Computed values

SCAN run on cubic BaTiO3 (Pm-3m) finished: elastic tensor component C33 = 319 GPa, elastic tensor component C44 = 135 GPa, elastic tensor component C66 = 135 GPa [measured: C44 119 GPa (cubic)]
BEEF-vdW run on pyrite-type platinum diantimonide (#205) finished: elastic tensor component C33 = 186 GPa, elastic tensor component C44 = 37.7 GPa, elastic tensor component C66 = 37.7 GPa [measured: C44 59 GPa (pyrite, single crystal, 298 K, ultrasonic pulse-echo)]
DFT (PBE) run on Er (P63/mmc) finished: elastic tensor component C33 = 88.8 GPa, elastic tensor component C44 = 28.8 GPa, elastic tensor component C66 = 29.3 GPa [measured: C33 85.5 GPa (hcp, single crystal, 298 K), C44 28.1 GPa (hcp, single crystal, 298 K)]
DFT (r2SCAN) run on Pt (Fm-3m) finished: elastic tensor component C33 = 331 GPa, elastic tensor component C44 = 55.0 GPa, elastic tensor component C66 = 55.0 GPa [measured: C44 76.5 GPa (fcc)]
vdW-DF2 run on diopside (calcium magnesium metasilicate) (#15) finished: elastic tensor component C33 = 253 GPa, elastic tensor component C44 = 77.3 GPa, elastic tensor component C66 = 67.1 GPa
DFT (PBEsol) run on Ni (nickel) finished: elastic tensor component C33 = 321 GPa, elastic tensor component C44 = 151 GPa, elastic tensor component C66 = 151 GPa [measured: C44 118.5 GPa (298 K)]
optB86b-vdW run on HgTe (F-43m) finished: elastic tensor component C33 = 47.0 GPa, elastic tensor component C44 = 17.9 GPa, elastic tensor component C66 = 17.9 GPa [measured: C44 21.1 GPa (zinc blende, 300 K)]
r²SCAN+D4 run on NaBrO3 (sodium bromate) (#198) finished: elastic tensor component C33 = 66.7 GPa, elastic tensor component C44 = 17.3 GPa, elastic tensor component C66 = 17.3 GPa [measured: C44 15 GPa (cubic, single crystal, 298 K)]
optB86b-vdW run on AlB2-type titanium diboride finished: elastic tensor component C33 = 452 GPa, elastic tensor component C44 = 262 GPa, elastic tensor component C66 = 291 GPa [measured: C33 454.5 GPa (single crystal, 300 K, rectangular parallelepiped resonance), C44 263.2 GPa (single crystal, 300 K, rectangular parallelepiped resonance), C66 299 GPa (single crystal, 300 K, rectangular parallelepiped resonance)]
DFT (PBE) run on hcp magnesium (#194) finished: elastic tensor component C33 = 64.6 GPa, elastic tensor component C44 = 17.8 GPa, elastic tensor component C66 = 16.7 GPa [measured: C33 61.7 GPa (hexagonal, single crystal, 293 K, ultrasonic), C44 16.3 GPa (hexagonal, single crystal, 298 K, adiabatic), C66 16.9 GPa (hexagonal, single crystal, 298 K)]
HSE06+D3 run on B2 TmZn finished: elastic tensor component C33 = 112 GPa, elastic tensor component C44 = 66.4 GPa, elastic tensor component C66 = 66.4 GPa [measured: C44 52.2 GPa (300 K)]
optB86b-vdW run on rock-salt lanthanum monotelluride (#225) finished: elastic tensor component C33 = 156 GPa, elastic tensor component C44 = 7.7 GPa, elastic tensor component C66 = 7.7 GPa
DFT-LDA run on CeCoIn5 (#123) finished: elastic tensor component C33 = 152 GPa, elastic tensor component C44 = 45.5 GPa, elastic tensor component C66 = 53.6 GPa
PBE0 run on NiCr2O4 (Fd-3m) finished: elastic tensor component C33 = 260 GPa, elastic tensor component C44 = 87.3 GPa, elastic tensor component C66 = 87.3 GPa [measured: C44 83.5 GPa (spinel)]
rev-vdW-DF2 run on ZnTe (F-43m) finished: elastic tensor component C33 = 64.7 GPa, elastic tensor component C44 = 29.9 GPa, elastic tensor component C66 = 29.9 GPa [measured: C44 31.2 GPa (300 K)]
vdW-DF-cx run on zinc-blende ZnS (#216) finished: elastic tensor component C33 = 104 GPa, elastic tensor component C44 = 47.2 GPa, elastic tensor component C66 = 47.2 GPa [measured: C44 45.1 GPa (cubic, single crystal, 298 K, adiabatic)]